DFT results

Calculations on tetragonal ZnSrF4 (P4/mmm) with SevenNet-l3i5 (machine-learned potential) yield a frequency of the highest optical mode at Γ in the computed cell of 411.4 cm-1. Calculations on monoclinic Zr4CN3 (C2/m) with PBE yield a N(E) within ~0.4 eV of EF of 0.295 states/eV per atom. Calculations on rock-salt PbS with PW91 yield a mean atomic volume of 27.0 Å³/atom. Measurements on PbS (Fm-3m) find a volume of 25.86 Å³/atom (120 K, diffraction). Calculations on triclinic ZrHf3SiCN2 (P1) (2 + 2 superlattice) with PBEsol yield an E_f of -1.24 eV/atom. With PBEsol, we obtain for MgCdZn2O4 (Pm) (2 + 2 superlattice) a mean atomic volume of 12.9 Å³/atom. Calculations on Ca2TeSe (P4/mmm) (3 + 3 superlattice) with PBE (remark: doubtful) yield a conduction-band effective mass of 0.33 m₀. Calculations on monoclinic Na2Cs2TeS (P21/m) (2 + 2 superlattice) with PBE yield a static dielectric constant ε0 of 10.2. Calculations on trigonal Zn2HgCdS2Se2 (P3m1) (3 + 3 superlattice) with SCAN yield an orientationally averaged effective hole mass (harmonic average) of 0.342 m₀. Calculations on a freestanding sheet of MoTe2 (two layers, turned 180°, Te over Te) with HSE06@PBE yield an electron affinity χ of 3.43 eV. With PBE, we obtain for hexagonal ordered Mo0.5W0.5N (P-6m2) (4 + 4 superlattice) a calculated Eg of 0.00 eV. With PBEsol, we obtain for Li4Hf2TaV (Pmm2) (2 + 2 superlattice) a crystallographic density Dx of 7.228 g/cm³, an average nearest-neighbor distance of 2.714 Å, a length of lattice vector a of 2.818 Å, a unit-cell edge length b of 21.11 Å, a unit-cell edge length c of 4.763 Å and a Ta–neighbour distance averaged over the 12 closest atoms of 2.944 Å. With r2SCAN, we obtain for In4AsPSb2 (Pm) (1 + 1 superlattice) a mean atomic volume of 31.1 Å³/atom. Calculations on a sheet of CdI2 (two layers, parallel, I over I) with LDA yield an ionization potential of 6.31 eV. With PET-OMat-S (machine-learned potential), we obtain for B2 CuPd (Pm-3m) (1 + 1 superlattice) a mean atomic volume of 13.6 Å³/atom. In the lab, CuPd (Pm-3m) shows a volume of 13.34 Å³/atom (diffraction). With PBE, we obtain for orthorhombic Nb2Ta2C2TeS (Pmm2) (1 + 1 superlattice) a S–neighbour distance averaged over the 6 closest atoms of 2.507 Å. With GFN1-xTB (tight binding), we obtain for orthorhombic ordered Si0.5Ge0.5 (Pmma) (2 + 2 superlattice) a mean atomic volume of 23.1 Å³/atom. With PBE, we obtain for cubic CoWTa2 (Fm-3m) a magnetic moment of 0.26 μB/atom. With SevenNet-l3i5 (machine-learned potential), we obtain for cubic ordered Sn0.5Si0.5O2 (F-43m) an incompressibility of 98 GPa. Calculations on cubic Sn (Fm-3m) with PBE (remark: doubtful) yield a N(E) within ~0.4 eV of EF of 0.545 states/eV per atom. Calculations on monoclinic Nb4Ta2C3N3 (Pm) (1 + 1 superlattice) with PBE yield an E_f of -0.72 eV/atom. Calculations on trigonal Ti2LiO3 (P-3m1) with PBE yield an E_f of -2.54 eV/atom. With PBE+D3(BJ), we obtain for a freestanding sheet of SnO2 an electron affinity χ of 5.68 eV. Calculations on tetragonal NbTaV2O8 (P-4m2) (1 + 1 superlattice) with r2SCAN yield a N(E) within ~0.4 eV of EF of 0.271 states/eV per atom, a spin polarization near EF of 87.31 % and a largest local spin magnetic moment μ_spin of 1.823 μ_B. With r²SCAN+rVV10, we obtain for a freestanding sheet of PbBr2 (two layers, parallel, Br over a deeper Br) an electron affinity χ of 4.20 eV. With PBE, we obtain for tetragonal InNiCuAg (P4/mmm) (1 + 1 superlattice) an E_f of 0.04 eV/atom. Calculations on triclinic CuCoAs2P2 (P-1) (2 + 2 superlattice) with SCAN yield a calculated Eg of 0.00 eV. With PBE, we obtain for CuAgAl2Se4 (Pc) (2 + 2 superlattice) a conduction-band effective mass of 0.12 m₀. Calculations on hexagonal MnAgO2 (P63/mmc) with PBEsol (remark: doubtful) yield a calculated Eg of 0.00 eV. Experiment gives MnAgO2 (C2/m) a band gap of 1.43 eV (powder, indirect optical transition). With LDA, we obtain for BiRuO3 (R3c) (remark: doubtful) a N(E) within ~0.4 eV of EF of 0.566 states/eV per atom. Calculations on Ni (Fm-3m) with PBE+SOC yield a magnetic moment of 0.60 μB/atom. When it is measured, the saturation moment per atom is 0.604 μB (fcc). Calculations on cubic SnPdZr (F-43m) with PBEsol yield a length of lattice vector a of 6.310 Å, a crystallographic density Dx of 8.363 g/cm³, an average nearest-neighbor distance of 2.732 Å and a Zr–neighbour distance averaged over the 4 closest atoms of 2.732 Å. When it is measured, a = 6.321 Å (diffraction) and the density is 8.32 g/cm³ (AgAsMg type, powder, X-ray density). With PBEsol, we obtain for orthorhombic FeCrTe2 (Pmmn) (2 + 2 superlattice) a mean atomic volume of 19.2 Å³/atom.